DFT results

[PBEsol+DMFT at 600 K, paramagnetic] Ag3FeV2O8 (C2/c, No. 15): largest equal-time local moment along one axis in DMFT = 4.70 μ_B, largest long-lived local moment of the paramagnet along a single axis from dynamical mean-field theory = 4.67 μ_B, E_g (DMFT, paramagnetic) = 1.85 eV
[r²SCAN+DMFT at 600 K, paramagnetic] rock-salt MnN (Fm-3m): largest equal-time local moment along one axis in DMFT = 3.41 μ_B, largest long-lived local moment of the paramagnet along a single axis from dynamical mean-field theory = 3.13 μ_B, energy gap from paramagnetic DMFT = 0.0 eV
[PBEsol+DMFT at 600 K, paramagnetic] zeta-Mn2N (Pbcn, No. 60): largest equal-time local moment along one axis in DMFT = 3.87 μ_B, largest long-lived local moment of the paramagnet along a single axis from dynamical mean-field theory = 3.70 μ_B, energy gap from paramagnetic DMFT = 0.0 eV
[r²SCAN+DMFT at 600 K, paramagnetic] alpha-Cu3V2O8 (P-1): largest equal-time local moment along one axis in DMFT = 0.94 μ_B, largest long-lived local moment of the paramagnet along a single axis from dynamical mean-field theory = 0.80 μ_B
[PBEsol+DMFT at 600 K, paramagnetic] Mg6MnO8 (Fm-3m, No. 225): largest equal-time local moment along one axis in DMFT = 3.20 μ_B, largest long-lived local moment of the paramagnet along a single axis from dynamical mean-field theory = 3.00 μ_B
[r²SCAN+DMFT at 600 K, paramagnetic] LiCr2Mo3O12 (P-1, No. 2): largest equal-time local moment along one axis in DMFT = 2.99 μ_B, largest long-lived local moment of the paramagnet along a single axis from dynamical mean-field theory = 2.84 μ_B, E_g (DMFT, paramagnetic) = 0.0 eV
[PBEsol+DMFT at 600 K, paramagnetic] α-Co2SiO4: largest equal-time local moment along one axis in DMFT = 2.91 μ_B, largest long-lived local moment of the paramagnet along a single axis from dynamical mean-field theory = 2.89 μ_B, E_g (DMFT, paramagnetic) = 4.18 eV
[PBEsol+DMFT at 600 K, paramagnetic] Ni2TiO4 (Fd-3m, No. 227): largest equal-time local moment along one axis in DMFT = 1.90 μ_B, largest long-lived local moment of the paramagnet along a single axis from dynamical mean-field theory = 1.86 μ_B, E_g (DMFT, paramagnetic) = 3.86 eV
[PBEsol+DMFT at 600 K, paramagnetic] rock-salt MnO (Fm-3m, No. 225): largest equal-time local moment along one axis in DMFT = 4.86 μ_B, largest long-lived local moment of the paramagnet along a single axis from dynamical mean-field theory = 4.84 μ_B, E_g (DMFT, paramagnetic) = 2.95 eV; vs expt.: band gap = 4.13 eV (powder, UV-vis spectroscopy)
[PBEsol+DMFT at 600 K, paramagnetic] Sr16Fe16O47 (I4/mmm, No. 139): largest equal-time local moment along one axis in DMFT = 4.16 μ_B, largest long-lived local moment of the paramagnet along a single axis from dynamical mean-field theory = 4.04 μ_B, E_g (DMFT, paramagnetic) = 0.0 eV
[r²SCAN+DMFT at 600 K, paramagnetic] Ni5(SeO3)4Br2 (P-1, No. 2): largest equal-time local moment along one axis in DMFT = 1.92 μ_B, largest long-lived local moment of the paramagnet along a single axis from dynamical mean-field theory = 1.89 μ_B, E_g (DMFT, paramagnetic) = 4.71 eV
[r²SCAN+DMFT at 600 K, paramagnetic] LiMn2F7 (C2/c, No. 15): largest equal-time local moment along one axis in DMFT = 3.96 μ_B, largest long-lived local moment of the paramagnet along a single axis from dynamical mean-field theory = 3.92 μ_B, E_g (DMFT, paramagnetic) = 3.17 eV
[PBEsol+DMFT at 600 K, paramagnetic] thortveitite-type Mn2P2O7 (C2/m, No. 12): largest equal-time local moment along one axis in DMFT = 4.89 μ_B, largest long-lived local moment of the paramagnet along a single axis from dynamical mean-field theory = 4.88 μ_B, E_g (DMFT, paramagnetic) = 5.5 eV
[PBEsol+DMFT at 600 K, paramagnetic] MgMnF5 (P-1): largest equal-time local moment along one axis in DMFT = 3.97 μ_B, largest long-lived local moment of the paramagnet along a single axis from dynamical mean-field theory = 3.93 μ_B
[PBEsol+DMFT at 600 K, paramagnetic] LiLa2MoO6 (P21/c, No. 14): largest equal-time local moment along one axis in DMFT = 1.62 μ_B, largest long-lived local moment of the paramagnet along a single axis from dynamical mean-field theory = 0.84 μ_B, E_g (DMFT, paramagnetic) = 0.0 eV
[r²SCAN+DMFT at 600 K, paramagnetic] Li2NiO2 (P-3m1): largest equal-time local moment along one axis in DMFT = 1.92 μ_B, largest long-lived local moment of the paramagnet along a single axis from dynamical mean-field theory = 1.89 μ_B, E_g (DMFT, paramagnetic) = 6.18 eV
[r²SCAN+DMFT at 600 K, paramagnetic] SrNi4O8 (R-3m): largest equal-time local moment along one axis in DMFT = 1.84 μ_B, largest long-lived local moment of the paramagnet along a single axis from dynamical mean-field theory = 1.78 μ_B
[r²SCAN+DMFT at 600 K, paramagnetic] Ti2GeO6 (Ibam, No. 72): largest equal-time local moment along one axis in DMFT = 1.18 μ_B, largest long-lived local moment of the paramagnet along a single axis from dynamical mean-field theory = 0.00 μ_B
[r²SCAN+DMFT at 600 K, paramagnetic] Gd2Ni2O5 (P4/mmm, No. 123): largest equal-time local moment along one axis in DMFT = 1.82 μ_B, largest long-lived local moment of the paramagnet along a single axis from dynamical mean-field theory = 1.73 μ_B
[PBEsol+DMFT at 600 K, paramagnetic] FeV2O6 (C2/c, No. 15): largest equal-time local moment along one axis in DMFT = 3.83 μ_B, largest long-lived local moment of the paramagnet along a single axis from dynamical mean-field theory = 3.79 μ_B, E_g (DMFT, paramagnetic) = 0.89 eV
[r²SCAN+DMFT at 600 K, paramagnetic] olivine Mn2GeS4: largest equal-time local moment along one axis in DMFT = 4.79 μ_B, largest long-lived local moment of the paramagnet along a single axis from dynamical mean-field theory = 4.77 μ_B, E_g (DMFT, paramagnetic) = 1.65 eV
[r²SCAN+DMFT at 600 K, paramagnetic] NaDyTi2O6 (Pmn21, No. 31) (remark: 4f moments left out): largest equal-time local moment along one axis in DMFT = 1.14 μ_B, largest long-lived local moment of the paramagnet along a single axis from dynamical mean-field theory = 0.00 μ_B
[r²SCAN+DMFT at 600 K, paramagnetic] CdNi2TeO6 (R3, No. 146): largest equal-time local moment along one axis in DMFT = 1.92 μ_B, largest long-lived local moment of the paramagnet along a single axis from dynamical mean-field theory = 1.89 μ_B, E_g (DMFT, paramagnetic) = 2.7 eV
[r²SCAN+DMFT at 600 K, paramagnetic] O3-NaTiO2 (R-3m, No. 166): largest equal-time local moment along one axis in DMFT = 1.33 μ_B, largest long-lived local moment of the paramagnet along a single axis from dynamical mean-field theory = 0.39 μ_B, energy gap from paramagnetic DMFT = 0.0 eV
[PBEsol+DMFT at 600 K, paramagnetic] trirutile LiFe2F6 (P42nm, No. 102): largest equal-time local moment along one axis in DMFT = 4.86 μ_B, largest long-lived local moment of the paramagnet along a single axis from dynamical mean-field theory = 4.85 μ_B
[r²SCAN+DMFT at 600 K, paramagnetic] CrF4 (C2/c, No. 15): largest equal-time local moment along one axis in DMFT = 2.21 μ_B, largest long-lived local moment of the paramagnet along a single axis from dynamical mean-field theory = 1.97 μ_B
[r²SCAN+DMFT at 600 K, paramagnetic] SrCu3Sn4O12 (Im-3): largest equal-time local moment along one axis in DMFT = 0.94 μ_B, largest long-lived local moment of the paramagnet along a single axis from dynamical mean-field theory = 0.85 μ_B
[PBEsol+DMFT at 600 K, paramagnetic] LiCoAsO4 (Pnma, No. 62): largest equal-time local moment along one axis in DMFT = 2.91 μ_B, largest long-lived local moment of the paramagnet along a single axis from dynamical mean-field theory = 2.89 μ_B, E_g (DMFT, paramagnetic) = 3.35 eV
[r²SCAN+DMFT at 600 K, paramagnetic] CsCrV2O7 (P2/c, No. 13): largest equal-time local moment along one axis in DMFT = 3.03 μ_B, largest long-lived local moment of the paramagnet along a single axis from dynamical mean-field theory = 2.87 μ_B, E_g (DMFT, paramagnetic) = 2.11 eV
[r²SCAN+DMFT at 600 K, paramagnetic] AlCrF5 (Immm): largest equal-time local moment along one axis in DMFT = 3.96 μ_B, largest long-lived local moment of the paramagnet along a single axis from dynamical mean-field theory = 3.95 μ_B, E_g (DMFT, paramagnetic) = 3.27 eV
[PBEsol+DMFT at 600 K, paramagnetic] SrCu3Mn4O12 (Im-3, No. 204): largest equal-time local moment along one axis in DMFT = 3.14 μ_B, largest long-lived local moment of the paramagnet along a single axis from dynamical mean-field theory = 2.95 μ_B, E_g (DMFT, paramagnetic) = 1.48 eV
[PBEsol+DMFT at 600 K, paramagnetic] NaCrF4 (P21/c, No. 14): largest equal-time local moment along one axis in DMFT = 3.02 μ_B, largest long-lived local moment of the paramagnet along a single axis from dynamical mean-field theory = 2.94 μ_B, E_g (DMFT, paramagnetic) = 2.8 eV